Calculated properties

r²SCAN run on In4PBi3 (P-43m) finished: lowest optical phonon at the zone centre (negative if imaginary) = 29.25 cm⁻¹
r²SCAN run on cadmium cyanamide (CdCN2) (R-3m, #166) finished: volume = 13.3 Å³/atom; vs experiment: volume = 13.10 Å³/atom (diffraction)
r²SCAN run on Mg3Cu2In (P4/mmm), -0.75% biaxial strain in the (001) plane finished: volume = 17.5 Å³/atom
HSE run on barium hafnium sulfide (BaHfS3) (R-3c, #167) finished: computed band gap = 2.00 eV